Computed values

We ran rVV10 on MoZrSe3Te in P3m1 (remark: without LO-TO splitting) and found that its highest zone-center phonon is 305 cm⁻¹.

When Cu3N in Pm-3m (+2.25% biaxial strain in the (001) plane) is calculated with PBEsol+D3(BJ) (remark: without LO-TO splitting), the highest zone-center phonon is 774 cm⁻¹. Experimentally, Cu3N (cubic anti-ReO3, Pm-3m) has a highest zone-centre phonon of 629.1 cm⁻¹ (film, FTIR reflectivity and transmissivity).

When the Ti-Nb-Au compound TiNbAu in P4/nmm (under 4 GPa pressure) is calculated with HSE (remark: without LO-TO splitting), the highest zone-center phonon is 268 cm⁻¹.

We ran GGA-PBEsol on silicon disulfide in Pna21 (remark: without LO-TO splitting) and found that its highest zone-center phonon is 562 cm⁻¹. Experimentally, SiS2 (bulk chain structure of edge-sharing tetrahedra, Ibam) has a highest zone-centre phonon of 630 cm⁻¹ (Raman).

We ran HSE on In2SnTe5 (indium tin telluride) in P1 (remark: without LO-TO splitting) and found that its highest zone-center phonon is 184 cm⁻¹.

When BaSiP2O8 in C2/m (ε_[010] = -1%, uniaxial) is calculated with GGA-PBEsol (remark: without LO-TO splitting), the highest zone-center phonon is 1191 cm⁻¹.

We ran HSE on the V-Fe compound V5Fe in Cmmm (remark: without LO-TO splitting) and found that its highest zone-center phonon is 343 cm⁻¹.

When HfZr2C3 in P3m1 is calculated with r²SCAN (remark: without LO-TO splitting), the highest zone-center phonon is 676 cm⁻¹.

When AgSnSb in F-43m (+2.25% uniaxial strain along [001], other dimensions held) is calculated with PBEsol+D3(BJ) (remark: without LO-TO splitting), the highest zone-center phonon is 119 cm⁻¹.

We ran r²SCAN on the Nb-Pd compound NbPd2 in I4/mmm (remark: without LO-TO splitting) and found that its highest zone-center phonon is 205 cm⁻¹.

When the V-Ga compound V5Ga in Cmmm is calculated with PET-OMat-S (machine-learned potential) (remark: without LO-TO splitting), the highest zone-center phonon is 312 cm⁻¹.

We ran PET-OMat-S (machine-learned potential) on the Ir-Au-Sn compound IrAuSn4 in P4/mmm (remark: without LO-TO splitting) and found that its highest zone-center phonon is 152 cm⁻¹.